Simulation summary

[HSE06+D3] Ga8ZrGe3Br32 [C2/m, #12] (remark: the magnetic order is undecided): maximum local moment m_max = 1.02 μ_B, net magnetization = 0.02 T
[r²SCAN+rVV10] KPt2Te3 [R-3m, #166]: V/N = 29.3 Å³/atom
[DD-r²SCANH] Ra2NdTaO6 [Fm-3m] (remark: 4f levels left out): Eg^dir − Eg (DD-r2SCANH) = 0.02 eV
[r²SCAN+rVV10] Ca5Nb4O15(10-12) surface [P-3m1, #164] (remark: perhaps lowered by a distortion): surface formation energy = 1.09 J/m2
[r2SCAN] ErSiH(131) surface [Cmcm, #63]: electron work function = 3.37 eV
[r2SCAN] keatite (SiO2): V/N = 13.6 Å³/atom; vs expt.: volume = 13.34 Å³/atom (diffraction)
[r²SCAN+U] Cs2NiO2 [I4/mmm, #139]: bulk modulus B = 26 GPa
[r2SCAN] HgIn4Sb4Te [R3m]: ΔEf = -0.24 eV/atom
[r²SCAN+rVV10] Ag32Sn7IrSe32 [Cm]: G-modulus = 11 GPa, Young's modulus = 30 GPa
[HSE06 with spin-orbit coupling] CaV2O6 [C2/m, #12]: calculated band gap Eg = 4.51 eV
[r2SCAN] Ti6N5(101) surface [C2/m, #12]: surface formation energy = 1.68 J/m2
[RPA, on RPBE's structures] Chevrel-phase Mo3Te4(10-11) surface, sites: 1 (remark: relaxed again to a volume 8% larger than its try's): hydrogen adsorption energy in the random phase approximation = 0.12 eV
[r2SCAN] Pd4Au3Al(100) surface [I4/mmm, #139]: electron work function = 5.04 eV
[r²SCAN with spin-orbit coupling] BaAl2Te4 [P4/nbm, #125]: r2SCAN Rashba fraction of the CBM spin texture = 0.00 %, valley splitting Δv of the valence band edge at the r²SCAN level = 0.000 meV
[r²SCAN+rVV10] Pr2Cu2Sn3 [Cmcm, #63]: bulk modulus B = 80 GPa
[r2SCAN] Zr4BN2(131) surface [Cmcm, #63]: surface formation energy = 2.08 J/m2
[r²SCAN+U] Sr2CrMoO6 [C2/m, #12]: crystallographic density Dx = 5.77 g/cm3, energy relative to competing phases = -8 meV/atom
[r2SCAN] Zr3Mn2Ga6 [Pmmn], (102) surface: surface formation energy = 1.58 J/m2
[r2SCAN] Mn3Ni5 [P4/mmm, #123]: ΔEf = -0.22 eV/atom
[r2SCAN] Cu2Ag [I4/mmm]: bulk modulus B = 133 GPa
[r²SCAN+rVV10] AgCd2GaS4 [I-42m, #121]: crystallographic density Dx = 4.77 g/cm3, energy relative to competing phases = 1 meV/atom, cohesive energy Ec = 3.35 eV/atom; vs expt.: AgCd2GaS4 (orthorhombic, Pmn21): density = 4.7557 g/cm³ (X-ray density)
[G₀W₀@r²SCAN (with r²SCAN's spin-orbit coupling added)] Ga2MoO6 [Pbcn, #60]: calculated minimum direct band gap (G0W0+SOC) = 3.25 eV, calculated Eg,dir − Eg (G0W0+SOC) = 0.00 eV
[r²SCAN+rVV10] NdGaSi2O7 [P2_1/c, #14] (remark: 4f moments left out): total magnetic moment per atom = 0.00 Bohr magnetons per atom
[r2SCAN] half-Heusler LiZnAs [F-43m, #216]: crystallographic density Dx = 4.75 g/cm3, energy relative to competing phases = -123 meV/atom, cohesive energy Ec = 2.60 eV/atom; vs expt.: density = 4.58 g/cm³ (zincblende)
[HSE06] KGe3AsP2 [Pnma, #62]: calculated minimum vertical gap between the valence and conduction bands = 1.62 eV
[LDA] YZr2N3 [I4/mmm, #139], Fe interstitial (Fe_i): Fe binding energy (one added atom) = -4.82 eV, volume change on inserting one Fe atom = 14.4 Å^3, total magnetic moment of the cell with one extra Fe atom relative to the pristine cell = 0.00 μ_B
[r2SCAN] Ta4SiC2 [P63/mmc]: ΔEf = -0.62 eV/atom
[r2SCAN] Sc4O5(100) surface [I4/m, #87]: H2 adsorption energy ΔE_ads in the molecular state from r2SCAN = -0.11 eV
[r2SCAN] Sc3TaO7 [C222_1, #20]: calculated band gap Eg = 3.97 eV
[HSE06] InGaN2 [Pmc2_1, #26]: calculated minimum vertical gap between the valence and conduction bands = 1.63 eV, crystallographic density Dx = 6.64 g/cm3, energy relative to competing phases = 70 meV/atom; vs expt.: In0.5Ga0.5N (alloy, wurtzite, P63mc): band gap = 1.75 eV (film, 295 K, optical absorption)
[BEEF-vdW, on RPBE's structures] Y3ZrN4(201) surface [Cmmm, #65]: BEEF-vdW oxygen adsorption energy E_ads = -0.50 eV
[HSE06, as a correction to r²SCAN+rVV10] defect chalcopyrite HgGa2Se4 [I-4], (100) surface: E_vac − E_VBM (HSE06) = 6.74 eV, EA (HSE06) = 4.84 eV